formula	symmetry	theory	result	measured
Ti3TaCo4	R-3m	DFT (PBEsol)	DOS within ~0.2 eV of E_F 1.038 states/eV per atom	-
YAuSi	P63/mmc	PET-OMat-S (machine-learned potential)	V/N 21 A^3/atom	YAuSi (P63mc): volume 20.03 Å³/atom (diffraction)